First-principles data

crystal & space group & system & functional & cell volume per atom [Å³/atom] & experiment \\
\hline
R-Nb$_{2}$O$_{5}$ & #12 & -2% biaxial strain parallel to (010) & r2SCAN & 13.6 & unstrained Nb2O5 (C2/m): volume = 14.64 Å³/atom (diffraction) \\
ZrSe$_{3}$ & #63 & 3 GPa & GFN1-xTB (tight binding) & 20.4 & ZrSe3 (P21/m) at ambient pressure: volume = 23.74 Å³/atom (diffraction) \\
GaBSb2 & R3m & - & LDA & 22.4 & - \\
Cs$_{2}$Li$_{4}$WO$_{6}$ & #164 & - & HSE06 & 13.3 & - \\
RuPdPt$_{6}$Ge$_{4}$ & #6 & - & optPBE-vdW & 15.9 & - \\
Cd5Hg2Se7 & R3m & - & Stillinger-Weber (force field) & 27.8 & - \\
Mg$_{2}$PN$_{3}$ & #64 & - & r2SCAN & 10.1 & Mg2PN3 (Cmc21): volume = 10.87 Å³/atom (diffraction) \\
Bi2O2Se & I4/mmm & - & LAK & 19.6 & volume = 18.49 Å³/atom (diffraction) \\
Sr2Pt3ZnGe4 & P-4m2 & - & SevenNet-l3i5 (machine-learned potential) & 20.4 & - \\
GdSn & #221 & - & HSE06 & 27.7 & - \\
Sr$_{2}$Pt$_{6}$Si & #12 & -1.5% strain applied along the [100] axis & PBEsol & 18.1 & - \\
PdNi$_{2}$InSb & #156 & - & r2SCAN & 16.4 & - \\
CuF$_{2}$ & #136 & - & PBEsol & 11.2 & CuF2 (P21/c): volume = 11.57 Å³/atom (diffraction) \\
VRuCoPd & #47 & - & r2SCAN & 12.7 & - \\
SnHgAu$_{2}$SSe$_{3}$ & No. 8 & - & optB88-vdW & 27.7 & - \\
PtAuAs$_{2}$ & #164 & - & rMS-RPBEl & 19.0 & - \\